compound, symmetry, system, measured, method, remark, highest spin magnetic moment among all atomic sites [Bohr magnetons]
MnBr2, No. 12, -, "MnBr2 (CdI2 type, P-3m1): ordered moment = 5 μB (for Mn)", DFT (LDA), -, 4.541
Pb2TiNbO6, No. 123, "neutral antisite Ti on the Pb sublattice (Ti_{Pb}), supercell of 30 atoms", -, DFT-PBEsol, doubtful, 0.570
NaFeO2, C2/m, -, "NaFeO2 (β, Pna21): ordered moment = 4.2 μB (for Fe, 290 K)", DFT-r2SCAN, -, 4.075
(11-20) Mn2SSe surface, No. 156, d_slab = 4.0 Å, -, DFT-PBEsol, not the ground state, 4.104
CdZn5S6, P3m1, "neutral Zn vacancy (site 3 of 5), 36-atom cell", -, PBE+D3, -, 0.000
2H-BaMnO3, No. 194, -, "ordered moment = 1.31 μB (for Mn, 1.7 K, neutron powder diffraction)", LDA+U, not the ground state, 2.946
CdCr2S4, I41/amd, -, "CdCr2S4 (normal cubic spinel, Fd-3m): ordered moment = 3 μB (single crystal, for Cr, 2 K, SQUID magnetometry)", DFT-r2SCAN, -, 3.073
ZnO, P42/mnm, "N substituting for O, under +3% of biaxial strain in the (001) plane, 1 in 16", -, DFT-PBEsol, -, 0.267
Al6As2PSb3, P31m, "neutral P-on-Al antisite (next to 1 As and 3 Sb), 36-atom cell", -, DFT (LDA), -, 0.000
Hg6Se5Te, P3m1, "neutral Hg vacancy (site 3 of 6), 36-atom cell", -, r2SCAN+D3(BJ)-ATM, -, 0.000
tetragonal PbTiO3, No. 99, "In at the Pb position (In_{Pb}), doped with 25% indium", -, DFT-PBE, doubtful, 0.167
SrTiO3, R3m, "V substituting for Ti, 25% V", -, DFT-PBE, -, 0.650
CuCrSnS4, No. 74, -, -, DFT-PBEsol, -, 2.508
ScBiFe2O6, R3, -, -, HSE03, not the ground state, 3.968
CrN, I4/mmm, -, "CrN (phase not stated): ordered moment = 2.4 μB (for Cr, 77 K)", DFT-PBEsol, -, 1.872
(100) BaSrCuO3 surface, No. 59, d_slab = 7.4 Å, -, DFT-HSE06, -, 0.689
NiWO4, No. 13, -, "ordered moment = 2.25 μB (single crystal, for Ni, single-crystal neutron diffraction)", DFT-PBE, -, 1.555
rock-salt EuO, -, -, "ordered moment = 6.9 μB (rock salt, for Eu)", PBE+D4+U, -, 6.721
MnS, No. 166, -, "MnS (α, Fm-3m): ordered moment = 5 μB (for Mn, low temperature, neutron diffraction)", DFT-PBE, -, 4.083
α-Si3N4, No. 159, "neutral Si vacancy (V_{Si}) (site 2 of 2), supercell of 28 atoms", -, DFT-PBEsol, doubtful, 0.592
Cs3P2Cl9, No. 164, "neutral P vacancy (V_{P}), supercell of 28 atoms", -, DFT-PBEsol, -, 0.230
Ba2FeNbO6, No. 123, -, -, DFT-HSE06, not the ground state, 4.025
AgCrTe2, No. 160, -, -, DFT-HSE06, -, 3.317
Li2MgMn3O8, No. 166, -, "Li2MgMn3O8 (cation-ordered cubic spinel, P4332): ordered moment = 3 μB (powder, for Mn, 1.8 K, SQUID magnetisation isotherm up to 7 T)", HSE03, -, 2.691
LaNdO3, No. 156, -, -, rSCAN, -, 2.646
CuFeOSe, P3m1, "(11-20) surface, 5.2 Å film", -, DFT-PBE, not the ground state, 3.268
Na2MnCl4, No. 55, -, -, DFT-PBEsol, -, 4.298
corundum V2O3, R-3c, "(0001) surface, 9.5 Å film", -, DFT-PBEsol, doubtful, 1.161
K2ReI6, No. 225, -, -, AM05, -, 2.302
PbWO4, No. 15, "neutral antisite W on the Pb sublattice (W_{Pb}), supercell of 24 atoms", -, DFT (LDA), doubtful, 1.004
(100) Ni2Ag3 surface, No. 12, d_slab = 7.6 Å, -, revPBE, -, 0.316
Na4CuPdF8, No. 2, -, -, DFT (LDA), -, 0.686